Simulation summary

When NbCoNO in P4/nmm is calculated with HSE06, the electronic density of states near the Fermi level (within about 0.2 eV) is 0.164 states/eV per atom.
We ran r2SCAN on a two-dimensional crystal of GeSeTe and found that its electronic density of states near the Fermi level (within about 0.2 eV) is 0.525 states/eV per atom.
We ran r2SCAN on In5Au2 in No. 12 and found that its electronic density of states near the Fermi level (within about 0.2 eV) is 0.376 states/eV per atom.
We ran SOGGA on Mo2NbTa in No. 47 ((010) plane strained biaxially by -3%, remaining dimensions unchanged) and found that its electronic density of states near the Fermi level (within about 0.2 eV) is 0.581 states/eV per atom, its average Fermi velocity is 7.674 10⁵ m/s, its E(ε) − E(0) is 53.78 meV atom⁻¹ and its average in-plane normal stress (+ tensile, − compressive) is -18.61 GPa.
When CoMnGe in No. 194 is calculated with LDA, the electronic density of states near the Fermi level (within about 0.2 eV) is 0.818 states/eV per atom, the electron spin polarization in an energy window around EF is -17.91 %, the largest atomic spin magnetic moment is 2.206 μ_B, the magnetocrystalline anisotropy per atom (positive favours an easy axis over an easy plane) is -0.014 meV atom⁻¹, the magnetocrystalline anisotropy constant K (K > 0 for an easy axis) is -0.193 MJ/m³ and the orbital contribution to the magnetic moment of the most magnetic element is 0.017 μ_B. When CoMnGe (P63/mmc) is measured, the ordered moment is 2.4 μB (hexagonal Ni2In-type, for Mn, NMR).
We ran PBEsol on AgInSe2 in R-3m (-1% uniaxial strain along [11-20]) and found that its electronic density of states near the Fermi level (within about 0.2 eV) is 0.370 states/eV per atom, its average Fermi velocity is 4.709 10⁵ m/s, its E(ε) − E(0) is 0.511 meV atom⁻¹ and its uniaxial tensile stress (negative in compression) is -0.706 GPa.
We ran LDA on PbCdTe2 in No. 123 and found that its electronic density of states near the Fermi level (within about 0.2 eV) is 0.274 states/eV per atom and its average Fermi velocity is 5.025 10⁵ m/s.
We ran r2SCAN on NiPtRu4 in No. 156 and found that its electronic density of states near the Fermi level (within about 0.2 eV) is 0.946 states/eV per atom.